Computed values

crystal  symmetry  experiment  theory  remark  result
rhombohedral Bi2PoSe2  R-3m  -  r2SCAN+D4  -  net magnetic moment 0.00 μB per atom
tetragonal IrSrGe3  I4mm  -  PBEsol  -  net magnetic moment 0.00 μB per atom
orthorhombic CdBiO2I  Cmcm  -  HSE06  -  volume 21.4 Å³ per atom
WFeGe  F-43m  -  r²SCAN  -  bulk modulus 235 GPa
Ga5Pr3O12 garnet  -  -  HSE06  4f levels left out  calculated band gap 4.86 eV
KInBr2  Cmcm  -  optB86b-vdW  -  volume 33.7 Å³ per atom
Y3HgInCl12  C2/m  -  r2SCAN+rVV10 with independent particles and HSE06's gap, at long wavelengths  -  long-wave birefringence by independent particles 0.138; long-wave refractive index by independent particles 2.05
rhombohedral Al3PS6  R-3  -  r²SCAN  -  net magnetic moment 0.00 μB per atom
monoclinic Hg2SCN  C2/m  -  r2SCAN+D4  -  volume 21.6 Å³ per atom
orthorhombic CBTSe (BaCu2SnSe4)  Ama2  -  r2SCAN+rVV10  -  net magnetic moment 0.00 μB per atom
RaAg  Pm-3m  -  r²SCAN  -  formation energy -0.13 eV per atom
BaCeAl2O6  P4/mmm  -  r²SCAN  -  density 6.46 g/cm³; energy above competing phases 112 meV/atom; cohesive energy 6.36 eV/atom
rock salt silver chloride  Fm-3m  band gap = 3.0 eV  HSE06 with spin-orbit coupling  -  calculated band gap 2.36 eV
tetragonal molybdenum dioxide (MoO2)  I41/amd  MoO2 (P21/c): formation enthalpy = -139.5 kcal/mol (298 K)  r²SCAN  -  formation energy -1.92 eV per atom
monoclinic BaTeO2F4  Cm  -  r²SCAN  -  density 5.14 g/cm³; cohesive energy 4.18 eV/atom
monoclinic sodium tellurite (Na2TeO3)  Cc  -  r²SCAN  -  bulk modulus 36 GPa